Calculated properties

Li3SbSe2Te2 (Cmm2); hybrid DFT (HSE06); cell volume per atom 35.6 Å³ per atom
Ta₂W₃Mo₄ (P3̄m1); DFT (r2SCAN); calculated energy gap 0.00 eV
Co2Al2SiGe (Imma); DFT-PBEsol; bulk modulus B 132 GPa
HfTaGa (Ima2); MACE-MPA-0 (machine-learned potential); bulk modulus B 160 GPa
CsRbIn2Cl6 (Cm); PET-OMAD-S+D3(BJ) (machine-learned potential); formation energy per atom -1.53 eV per atom
Pd₃Pt₃GeSi₂ (P6̄); BEEF-vdW; formation energy per atom -0.61 eV per atom
Pt₂NiAl₃ (R3m), +1% biaxial strain parallel to (112̄0); DFT-PBEsol; lowest zone-center optical phonon frequency (negative if imaginary) 71.36 cm^-1
YNi₃Au₂ (P6/mmm); DFT-PBEsol (remark: without LO-TO splitting); highest optical phonon frequency at Γ 269 cm^-1
YOH (R3̄m); DFT (r2SCAN); static εr 13.8
3R-MoS2 (R3m), +3% uniaxial strain along [0001], other dimensions held; r²SCAN+rVV10; total energy per atom referenced to zero strain 1.529 meV/atom; tension-positive uniaxial stress 1.061 GPa
NiS (Fm3̄m); HISS; calculated energy gap 0.00 eV [experiment: NiS (hexagonal NiAs-type, low-temperature phase, P63/mmc): band gap = 0.15 eV (single crystal, optical reflectivity)]
Ni3In (Pm-3m), +2.4% uniaxial strain along [001]; DFT (r2SCAN) (remark: without LO-TO splitting); highest optical phonon frequency at Γ 256 cm^-1
antiperovskite La₃InO, P = 1 GPa; hybrid DFT (HSE06); lowest zone-center optical phonon frequency (negative if imaginary) 90.20 cm^-1
Ba₃GeSn₂O₉ (P3̄m1), lattice parameters set to Ba₃PbSn₂O₉ values; DFT-PBEsol; lowest zone-center optical phonon frequency (negative if imaginary) 77.22 cm^-1
CaIn2P2 (R-3m); DFT-PBEsol; calculated energy gap 0.42 eV
In3GaS3Se3 (R3), -3% biaxial strain in the (0001) plane, other dimensions held; hybrid DFT (HSE06); calculated energy gap 0.68 eV